DFT results

When Pt2Ga3 (P-3m1, No. 164) is calculated with PET-OMAD-S (machine-learned potential), the volume is 16.3 Å³ per atom. Measurements on it find a volume of 15.95 Å³/atom (diffraction).
When Hf3Sn3N8 (R-3m, No. 166) ((11-20) biaxial strain, ε = -1%) is calculated with DFT-PBEsol, the volume is 13.0 Å³ per atom.
When InGa2Al2P5 (Imm2, No. 44) ((010) biaxial strain, ε = -3.6%) is calculated with PET-OMat-S (machine-learned potential), the volume is 20.9 Å³ per atom.
We ran DFT-PBEsol on Ga3P2As (P3m1, No. 156) and found that its volume is 20.9 Å³ per atom.
When antiferrodistortive SrTiO3 (uniaxial [001] strain of -1%) is calculated with DFT-r2SCAN, the volume is 11.9 Å³ per atom. As measured, unstrained SrTiO3 (I4/mcm) has a volume of 11.84 Å³/atom (diffraction).
When Hg2O (Pn-3m, No. 224) is calculated with MACE-MPA-0 (machine-learned potential), the volume is 24.8 Å³ per atom.
When Sr2InPO6 (Fm-3m, No. 225) is calculated with PBE+D2, the volume is 11.7 Å³ per atom.
When Co2PtO4 (Imma, No. 74) is calculated with PET-OMat-S (machine-learned potential) (remark: not the ground state), the volume is 11.5 Å³ per atom.
When FePd (R-3m, No. 166) (at 1.5 GPa) is calculated with MEAM (force field), the volume is 13.6 Å³ per atom.
When CaTiFe4 (F-43m, No. 216) is calculated with MACE-MPA-0 (machine-learned potential), the volume is 14.6 Å³ per atom.
When Zr3TiO8 (P-4m2, No. 115) (at 2 GPa) is calculated with MACE-MPA-0 (machine-learned potential), the volume is 11.3 Å³ per atom.
We ran DFT-PBEsol on Zr2Ir (I4/mcm) and found that its volume is 19.7 Å³ per atom.
When TaW (R-3m, No. 166) is calculated with DFT-r2SCAN, the volume is 17.4 Å³ per atom.
We ran GFN1-xTB (tight binding) on SiGe11 (P3m1, No. 156) and found that its volume is 24.1 Å³ per atom.
We ran DFT-PBEsol on Na2YTe2F (Cmmm, No. 65) and found that its volume is 27.8 Å³ per atom.
When VTaO4 (Cmmm, No. 65) is calculated with DFT-PBEsol, the volume is 10.9 Å³ per atom.
We ran rigid-ion Morse (force field) on cubic perovskite BaTiO3 (uniaxial [001] strain of +4.5%) and found that its volume is 13.0 Å³ per atom. As measured, unstrained BaTiO3 (Pm-3m) has a volume of 12.87 Å³/atom (diffraction).
We ran PET-MAD-S 1.6 (machine-learned potential) on cubic BP and found that its volume is 11.7 Å³ per atom. In experiments on BP (F-43m), the volume is 11.77 Å³/atom (diffraction).
When GaAl3N4 (Cc, No. 9) is calculated with DFT-PBEsol, the volume is 10.7 Å³ per atom.
We ran DFT-r2SCAN on K2PdH4 (I4/mmm, No. 139) and found that its volume is 18.4 Å³ per atom.
When Cu4ClI3 (Cm) (at 0.5 GPa) is calculated with DFT-PBEsol, the volume is 24.1 Å³ per atom.
We ran DFT-PBE on Cu2SnS3 (Cm, No. 8) (Imm2 ordering) and found that its volume is 20.7 Å³ per atom. In the lab, Cu2SnS3 (Cc) shows a volume of 20.11 Å³/atom (diffraction).
We ran LAK on YLuO3 (P3m1, No. 156) ((0001) biaxial strain, ε = +1.5%) and found that its volume is 13.7 Å³ per atom.
When PdNi2 (P63/mmc, No. 194) (at 7.5 GPa) is calculated with DFT-PBEsol, the volume is 11.7 Å³ per atom.
We ran DFT-r2SCAN on B1 InP and found that its volume is 20.7 Å³ per atom. When InP (F-43m) is measured, the volume is 25.03 Å³/atom (diffraction).
We ran DFT-PBE on PtNiGeSi (Pm, No. 6) ((010) biaxial strain, ε = +2%) and found that its volume is 14.8 Å³ per atom.
When VMoS2Se2 (P-6m2, No. 187) (at 4.5 GPa) is calculated with PBE+D3(BJ), the volume is 16.9 Å³ per atom.
We ran DFT-PBE on rock-salt TiN (uniaxial [001] strain of -1.5%) and found that its volume is 9.5 Å³ per atom. As measured, unstrained TiN (Fm-3m) has a volume of 9.51 Å³/atom (diffraction).
We ran PBE+U on LaBi2O4Cl (P4/mmm, No. 123) and found that its volume is 18.4 Å³ per atom.
We ran DFT-r2SCAN on InPt (Pm-3m, No. 221) and found that its volume is 17.8 Å³ per atom.
When ZnIn2SiO6 (R-3, No. 148) is calculated with DFT-PBE, the volume is 10.8 Å³ per atom.
We ran PET-MAD-S 1.6 (machine-learned potential) on WSe3 (P6/mmm, No. 191) and found that its volume is 31.3 Å³ per atom.